DFT results

Within r²SCAN, α-PbO2-type SiO<sub>2</sub> is found to have a bulk elastic modulus of 330 GPa. Measurements on SiO2 (P42/mnm) find a bulk modulus of 308 GPa (Brillouin scattering).
gamma-Ni was studied in r²SCAN, where its bulk elastic modulus equals 221 GPa. In the lab, Ni (Fm-3m) shows a bulk modulus of 180 GPa (fcc).
Within PET-OMat-S (machine-learned potential), Mg4OsN4 (P-43m) is found to have a bulk elastic modulus of 128 GPa.
CuKH<sub>2</sub>O<sub>2</sub> (Pm, no. 6) was studied in SevenNet-0 (machine-learned potential), where its bulk elastic modulus equals 22 GPa.
cubic RuCaO<sub>3</sub> (Pm-3m, no. 221) was studied in r²SCAN, where its bulk elastic modulus equals 194 GPa.
PbGe<sub>5</sub>C<sub>6</sub> (P3m1, no. 156) was studied in GFN1-xTB (tight binding), where its bulk elastic modulus equals 151 GPa.
Within SevenNet-l3i5+D3(BJ) (machine-learned potential), Sb<sub>2</sub>Te<sub>3</sub> (R-3m, no. 166) is found to have a bulk elastic modulus of 40 GPa. In experiments on Sb2Te3 (R-3m), the bulk modulus is 44.8 GPa (single crystal).
Mg2AlNbS6 (R3) was studied in PET-OMat-S (machine-learned potential), where its bulk elastic modulus equals 50 GPa.
Within GGA-PBEsol, Na (P6<sub>3</sub>/mmc, no. 194) is found to have a bulk elastic modulus of 8 GPa. As measured, Na (Im-3m) has a bulk modulus of 6.42 GPa.
Within SevenNet-0 (machine-learned potential), CrZr<sub>4</sub>C<sub>2</sub>N<sub>3</sub> (I4/mmm, no. 139) is found to have a bulk elastic modulus of 217 GPa.
Within GGA-PBEsol, zinc-blende SiGe (F-43m, no. 216) is found to have a bulk elastic modulus of 81 GPa.
Within PET-OMat-S (machine-learned potential), SnCo<sub>3</sub>W<sub>3</sub>GeSi<sub>2</sub> (Pm, no. 6) is found to have a bulk elastic modulus of 184 GPa.
Within RPBE, CdTiO2Se (P4/mmm) is found to have a bulk elastic modulus of 98 GPa.
Ba-I was studied in GGA-PBEsol, where its bulk elastic modulus equals 9 GPa. When Ba (Im-3m) is measured, the bulk modulus is 10.5 GPa.
CuNiCo<sub>2</sub> (P-6m2, no. 187) was studied in EAM (force field), where its bulk elastic modulus equals 158 GPa.
Hf<sub>4</sub>CNS<sub>2</sub> (P-31m, no. 162) was studied in MACE-MPA-0 (machine-learned potential), where its bulk elastic modulus equals 172 GPa.
wurtzite AlSb (P6<sub>3</sub>mc, no. 186) was studied in MACE-MPA-0 (machine-learned potential), where its bulk elastic modulus equals 52 GPa. Measurements on AlSb (zincblende, F-43m) find a bulk modulus of 58 GPa.
Within MACE-MPA-0 (machine-learned potential), Li<sub>2</sub>CSe<sub>3</sub> (P6<sub>3</sub>/mcm, no. 193) (remark: doubtful: it relaxed to a cell whose proportions differ from the given one's by over 8%) is found to have a bulk elastic modulus of 31 GPa.
Mg<sub>3</sub>Sb (Pm-3m, no. 221) was studied in LDA, where its bulk elastic modulus equals 47 GPa.
Within GFN1-xTB (tight binding), MoW<sub>2</sub>NbS<sub>8</sub> (P3m1, no. 156) is found to have a bulk elastic modulus of 58 GPa.
PdCaBr<sub>6</sub> (R-3, no. 148) was studied in RPBE, where its bulk elastic modulus equals 21 GPa.
Cu3AuCl4 (I4/mmm) was studied in GFN1-xTB (tight binding), where its bulk elastic modulus equals 79 GPa.
ZnLiPt<sub>2</sub> (P4/mmm, no. 123) was studied in GGA-PBE, where its bulk elastic modulus equals 137 GPa.
Within MACE-MPA-0 (machine-learned potential), AlYN<sub>2</sub> (P-6m2, no. 187) is found to have a bulk elastic modulus of 131 GPa.
AgPt (P4/mmm, no. 123) was studied in EAM (force field), where its bulk elastic modulus equals 192 GPa.
Within PET-OMat-S (machine-learned potential), In<sub>4</sub>PAsSb<sub>2</sub> (P1, no. 1) is found to have a bulk elastic modulus of 43 GPa.
Mo<sub>3</sub>Nb<sub>2</sub>TiN<sub>6</sub> (P3m1, no. 156) was studied in PET-OMAD-S (machine-learned potential), where its bulk elastic modulus equals 322 GPa.
Within GGA-PBE, Al<sub>3</sub>P<sub>2</sub>As (I-4m2, no. 119) is found to have a bulk elastic modulus of 76 GPa.
Within GGA-PBE, TaAs (Fm-3m) is found to have a bulk elastic modulus of 157 GPa.
MoWO<sub>6</sub> (P4/mmm, no. 123) was studied in PET-MAD-S 1.6 (machine-learned potential), where its bulk elastic modulus equals 219 GPa.
TiO2 (Fm-3m) (on the lattice of HfO2) was studied in GGA-PBE, where its bulk elastic modulus equals 134 GPa. As measured, unstrained TiO2 (rutile, P42/mnm) has a bulk modulus of 215 GPa.
Within PET-MAD-S 1.6 (machine-learned potential), InI (Pm-3m, no. 221) is found to have a bulk elastic modulus of 19 GPa.